DFT results

1. orthorhombic NbTi(1 0 0) surface (Cmmm), 9.8 Å thick film: revPBE+SOC work function 3.35 eV
2. monoclinic MoNiRu (C2/m): r2SCAN+rVV10 (remark: doubtful: it includes the strain energy of another functional's geometry) formation energy 0.12 eV/atom
3. CuPt-ordered InAs0.5Sb0.5(11-20) surface, 4.4 Å thick film: vdW-DF-C09 electron affinity 3.47 eV
4. monoclinic As4OsRu(1 1 0) surface (P2/m), 10.6 Å thick film: DFT-r2SCAN (remark: doubtful: it includes the strain energy of another functional's geometry) surface energy 1.43 J/m2
5. monoclinic Al3Cu (C2/m), Al-site B (B_Al) (next to 9 Al and 3 Cu), 1 of 27 replaced: PET-OMAD-S (machine-learned potential) substitution energy 1.85 eV
6. thortveitite-type Ge2In2O7: DFT-PBE lattice constant a 6.765 Å, lattice constant b 8.972 Å, lattice constant c 5.009 Å [measured: a = 6.647, b = 8.773, c = 4.918 Å (300 K, X-ray diffraction, on the paper's own axes)]
7. BiSbSeTe2, neutral Sb monovacancy (V_Sb) in a sheet, cell size N_atoms = 35: DFT-PBEsol (remark: doubtful) work function 5.36 eV
8. rhombohedral C2NbZr (R-3m), neutral Nb monovacancy (V_Nb), 28-site supercell, all Δμ = 0 relative to the elemental phases: DFT-PBEsol formation energy 7.13 eV
9. AuSnY, (10-10) surface slab, around 8 angstroms thick, outermost tin swapped out for aluminum: DFT-PBE density of states within about 0.2 eV of the Fermi level 0.549 states/eV per atom
10. monoclinic Al2In2OS5(1 0 0) surface (C2), 18.1 Å thick film: SevenNet-0 (machine-learned potential) surface energy 0.37 J/m2
11. trigonal GaIn2Te3 (P-3m1), Te-site I (I_Te) (next to 6 In), 1 of 12 replaced: DFT-PBEsol density of states within about 0.4 eV of the Fermi level 0.431 states/eV per atom
12. orthorhombic Mg2O3Zn(0 0 1) surface (Immm), 18.2 Å thick film: DFT-HSE06 ionization potential 5.28 eV
13. SnSiO4 (P2): SevenNet-l3i5 (machine-learned potential) shear modulus (Hill average) 17.47 GPa, Young's modulus (Hill average) 41.93 GPa
14. orthorhombic CNTi3W(0 1 0) surface (Imm2), 4.3 Å thick film: r2SCAN+SOC density of states within about 0.2 eV of the Fermi level 0.709 states/eV per atom
15. 4H-Ge(0001) surface (P6_3/mmc), hydrogen-terminated film, 6.7 Å thick: DFT-PBE electron affinity 4.05 eV
16. rhombohedral CCa2O6Si (R32): DFT-PBE volume 13.6 Å³/atom